Computed values

| formula | space group | system | measured | theory | remark | result |
|---|---|---|---|---|---|---|
| PbGe12Si3 | P3m1, no. 156 | - | - | GFN1-xTB (tight binding) | - | density of electronic states g(E) within roughly 0.4 eV on either side of the Fermi level 0.116 states/eV per atom; modulus of rigidity (Hill average) 28.15 GPa; E_Hill 73.99 GPa; C11 105.8 GPa; C12 48.45 GPa; C13 42.06 GPa |
| Nb2MoAu | P4/mmm, no. 123 | - | - | DFT-PBEsol | - | computed bandgap 0.00 eV |
| Ga3BAsBi3 | Cm, no. 8 | - | - | LAK | - | density of electronic states g(E) within roughly 0.4 eV on either side of the Fermi level 0.049 states/eV per atom |
| AgScS2 | I-42d | - | - | PET-MAD-S 1.6 (machine-learned potential) | - | E_f -1.32 eV atom⁻¹ |
| Pt4Sn | I4/m | - | - | DFT-r2SCAN | - | lattice parameter a 6.288 Å; length of lattice vector c 4.088 Å; density 18.47 g/cm³; average nearest-neighbor distance 2.782 Å |
| In6GaP7 | R3m, no. 160 | - | - | PET-MAD-S 1.6 (machine-learned potential) | - | modulus of rigidity (Hill average) 31.56 GPa; E_Hill 81.65 GPa; C11 114.2 GPa; C12 44.26 GPa; C13 37.40 GPa; C33 126.9 GPa |
| CuAu-type copper indium sulfide | - | - | CuInS2 (I-42d): highest zone-centre phonon 328 cm⁻¹ (infrared spectroscopy) | DFT-PBEsol | without LO-TO splitting | maximum zone-center phonon frequency (no LO-TO splitting) 304 cm-1 |
| ordered TaGe0.75Sn0.25 | R3m, no. 160 | - | - | r²SCAN+SOC | - | density of electronic states g(E) within roughly 0.2 eV on either side of the Fermi level 0.624 states/eV per atom |
| LaZn2Ge2 | P-3m1, no. 164 | - | - | DFT (LDA) | - | cell volume per atom 20.8 Å3/atom |
| Ca2Co3Au | R-3m, no. 166 | - | - | AM05 | - | cell volume per atom 16.2 Å3/atom |
| GaIn2As2Sb | I-4m2, no. 119 | - | - | PET-OMAD-S (machine-learned potential) | - | bulk modulus B 49 GPa |
| CaSnSe2 | R-3m, no. 166 | constrained to the SrSnSe2 lattice | - | DFT-r2SCAN | - | average nearest-neighbor distance 3.078 Å; average nearest-neighbor distance at the 6-coordinate Ca site 3.064 Å |
| Ba2CrNbO6 | Fm-3m, no. 225 | - | - | DFT-PBEsol | not the ground state | ν_VRH 0.244; longitudinal wave speed cL in a polycrystal 6.866 km/s; polycrystalline shear wave velocity 3.994 km/s; Debye characteristic temperature from elastic data 564.9 K |
| LaScO3 | P21/m | - | LaScO3 (Pnma): band gap 6.0 eV (onset of optical conductivity) | DFT-PBEsol | - | computed min. direct gap 3.920 eV |
| ω-iron | - | - | Fe (Im-3m): volume 11.78 Å³/atom (diffraction) | DFT-HSE06 | - | cell volume per atom 13.0 Å3/atom |
| ScPtNiZn | F222, no. 22 | - | - | MACE-MPA-0 (machine-learned potential) | - | cell volume per atom 15.1 Å3/atom |
| Pt3TeO2Se3 | Cm, no. 8 | - | - | DFT-HSE06 | - | computed bandgap 0.98 eV |
| B3N2P | I-4m2, no. 119 | P = 6 GPa | - | SCAN | - | cell volume per atom 7.5 Å3/atom |
| TaHfWMo | P4mm | - | - | DFT (LDA) | - | computed bandgap 0.00 eV |
| alpha′-CoFe | - | +2.4% equibiaxial strain in (110) | unstrained CoFe (Pm-3m): ordered moment 2.8 μB (for Fe, ordered alloy, approximate, neutron diffraction and magnetization) | DFT-r2SCAN | - | density of electronic states g(E) within roughly 0.2 eV on either side of the Fermi level 0.311 states/eV per atom; avg. Fermi velocity vF 6.936 10⁵ m/s; spin polarization near the Fermi level -16.36 %; largest local magnetic moment (spin contribution) 3.134 Bohr magnetons; strain energy 15.95 meV per atom; average in-plane stress (tensile positive) 8.995 GPa |
| TiTa2W | P4/mmm, no. 123 | - | - | DFT (LDA) | - | density of electronic states g(E) within roughly 0.2 eV on either side of the Fermi level 1.383 states/eV per atom; avg. Fermi velocity vF 4.237 10⁵ m/s |
| Mg2SnPbPAs3 | P1, no. 1 | - | - | optB86b-vdW | - | ΔH_mix relative to Mg2Sn2PAs3 (C2) and Mg2Pb2PAs3 (C2) -0.124 meV per atom |
| Hg8S3SeTe4 | P3m1, no. 156 | - | - | Stillinger-Weber (force field) | - | modulus of rigidity (Hill average) 16.19 GPa; E_Hill 43.80 GPa; C11 69.65 GPa; C12 39.63 GPa; C13 37.30 GPa; C33 80.07 GPa |
| La3Zn2Sn | P4/mmm, no. 123 | - | - | DFT-PBEsol | - | E_f -0.44 eV atom⁻¹ |
| Hf3Sn | Pm-3n, no. 223 | constrained to the Nb3Sn lattice | - | DFT-r2SCAN | - | density of electronic states g(E) within roughly 0.2 eV on either side of the Fermi level 0.984 states/eV per atom |
| HfPtSi | F-43m, no. 216 | - | HfPtSi (Pnma): volume 15.91 Å³/atom (diffraction) | DFT-r2SCAN | - | cell volume per atom 18.6 Å3/atom |
| Sn2GeSi5 | P3m1 | - | - | HISS | - | cell volume per atom 23.5 Å3/atom |
| HfFe4Au | F-43m, no. 216 | - | - | DFT-HSE06 | - | total magnetic moment per atom 1.71 Bohr magnetons per atom |
| zinc-blende MgSe | F-43m | - | MgSe (Fm-3m): bulk modulus 62.8 GPa (powder, energy-dispersive X-ray diffraction under pressure) | DFT-r2SCAN | - | bulk modulus B 50 GPa |
| ordered In0.25Ga0.75N | R3m, no. 160 | +0.75% shear, axes [1-100] and [11-20] | - | SevenNet-0 (machine-learned potential) | without LO-TO splitting | maximum zone-center phonon frequency (no LO-TO splitting) 653 cm-1 |
| Zn6S3SeTe2 | P3m1, no. 156 | - | - | r²SCAN+rVV10 | - | cell volume per atom 22.7 Å3/atom |
| Pb4Cd2S3Se3 | C2/m, no. 12 | uniaxially strained by +2.25% along [010] | - | GW (G0W0@r²SCAN) | - | computed bandgap 0.95 eV |